First-principles data

With r²SCAN, we obtain for MnNbSi₂ (P2₁, no. 4) a DOS within ~0.2 eV of EF of 0.433 states/eV per atom, a spin polarization around the Fermi energy of 11.40 % and a max. atomic spin moment ms of 2.450 Bohr magnetons. With GGA-PBE, we obtain for Sb on the S site (SbS) (site 1 of 3) in Pb₄SnS₃Te₂ (Fmm2, no. 42) (substitution level 1/9) a computed energy gap between occupied and unoccupied states of 0.000 eV. Calculations on Sn (Cmcm, no. 63) with PET-MAD-S 1.6 (machine-learned potential) yield a volume of 36 Å³ per atom. When Sn (I41/amd) is measured, the volume is 27.05 Å³/atom (diffraction). With SevenNet-0 (machine-learned potential), we obtain for Ti₂N₂S (Cmc2₁, no. 36) a bulk modulus of 20 GPa.